Simulation summary

DSH gives CsHgBrI₂ (P2₁/m) a calculated bandgap of 4.47 eV.

SCAN+rVV10 predicts that Nowotny–Juza LiZnAs (uniaxial strain ∥ [110]: +1%) has an atomic volume of 17.0 Å³/atom.

HSE06 gives YMn₂Ga₂C (P4/mmm) an average DOS within approximately ±0.2 eV of the Fermi level of 0.325 states/eV per atom, a spin polarization near the Fermi level of -9.21 % and a maximum local spin moment of 3.279 Bohr magnetons.

r²SCAN+rVV10 predicts that ordered ScBr₂I₀.₅Cl₀.₅ (Cm) has an E_f of -2.17 eV/atom.

PBEsol gives LaCu₂Zn₂ (I4/mmm) (+2% (110) biaxial strain) an atomic volume of 17.7 Å³/atom.

PBEsol predicts that KNa₂ZnH₅ (Immm) has an atomic volume of 12.7 Å³/atom.

r2SCAN predicts that Mg3Zn3S2Te4 (Cm) has an average distance d_avg from Te to the 4 nearest atoms of 2.714 Å.

LDA gives YSc2AlN4 (R-3m) a calculated bandgap of 0.00 eV.

HSEsol gives Ti₃Ru (Immm) a calculated bandgap of 0.00 eV.

LDA predicts that half-Heusler HfCoBi (F-43m) has a calculated bandgap of 1.04 eV.

MS0 gives ScVO₄ (Cmcm) an E_f of -3.08 eV/atom.

PET-MAD-S 1.6 (machine-learned potential) gives LaHS₂ (P2₁/m) (uniaxial strain ∥ [100]: -2%) (remark: without LO-TO splitting) a highest phonon wavenumber at q = 0 (without LO–TO splitting) of 2668 cm-1.

r2SCAN gives ordered NbAs₀.₅P₀.₅ (Imm2) a mass density of 7.222 g/cm³, a mean NN distance of 2.563 Å, a length of lattice vector a of 3.378 Å, a b of 3.418 Å, a c-axis lattice parameter of 11.62 Å and a mean distance between the niobium site and the 6 closest atoms of 2.586 Å.

AM05 gives ordered Hf₀.₅Zr₁.₅Pt (P4mm) an E_f of -0.73 eV/atom.

LDA gives ordered CuAl₀.₅Ga₁.₅O₄ (R3̄m) (remark: doubtful: it includes the strain energy of another functional's geometry) an E_f of -1.92 eV/atom.

HSE06+BSE gives Sr₂TiGeO₆ (Fm3̄m) a lowest direct exciton binding energy of 0.684 eV and a n at 589 nm including e–h interaction of 2.285.

DSH predicts that PbSnO₃ (R3̄c) has a calculated bandgap of 3.54 eV. Experimentally, PbSnO3 (Fd-3m) has a band gap of 2.8 eV (powder, UV-vis diffuse reflectance).

EV93 gives BaFeRhP₂ (I4̄m2) (uniaxial strain ∥ [001]: +0.5%) an average DOS within approximately ±0.2 eV of the Fermi level of 0.370 states/eV per atom.

vdW-DF-C09 predicts that TiPdGe (F4̄3m) (-0.75% (110) biaxial strain) has an E_strain of 1.448 meV atom⁻¹ and an avg. in-plane stress (+ = tension) of -1.920 GPa.

PET-MAD-S 1.6 (machine-learned potential) gives RbRaF₆ (Pm3̄) (uniaxial strain ∥ [001]: -1%) an E_strain of -0.498 meV atom⁻¹ and a uniaxial stress (tension positive) of -0.069 GPa.

r²SCAN+D3(BJ)-ATM predicts that KLaTi2O6 (C2/m) has an εs of 17.6.

PET-OMat-S (machine-learned potential) predicts that In₇NAs₆ (R3) has a polycrystalline shear modulus in the Voigt-Reuss-Hill approximation of 26.07 GPa, a VRH Young's modulus of 67.22 GPa, a stiffness matrix element C11 of 93.47 GPa, a stiffness matrix element C12 of 34.81 GPa, a stiffness matrix element C13 of 30.22 GPa and a stiffness matrix element C33 of 100.5 GPa.

EAM (force field) predicts that Mg₂PdAl (P6₃/mmc) has a bulk elastic modulus of 61 GPa.

r2SCAN gives Ba2Te2SeS3 (Fmm2) an E_f of -1.22 eV/atom.